We ran HSE06 on SrLi$_4$P$_2$ [R$\bar{3}$m] and found that its calculated minimum direct band gap is 2.473 eV.
We ran PBEsol on NaLiGeF$_6$ [P312] and found that its calculated minimum direct band gap is 6.346 eV.
When wurtz-stannite Ag$_2$CdSiS$_4$ ((010) biaxial strain, ε = +0.8%) is calculated with B1WC, the calculated minimum direct band gap is 2.111 eV. When unstrained Ag2CdSiS4 (Pmn21) is measured, the band gap is 2.56 eV (powder, diffuse reflectance).
When LiCd2GaTe4 [I-42m] (at 3 GPa) is calculated with DD-RSH-CAM, the calculated minimum direct band gap is 2.605 eV.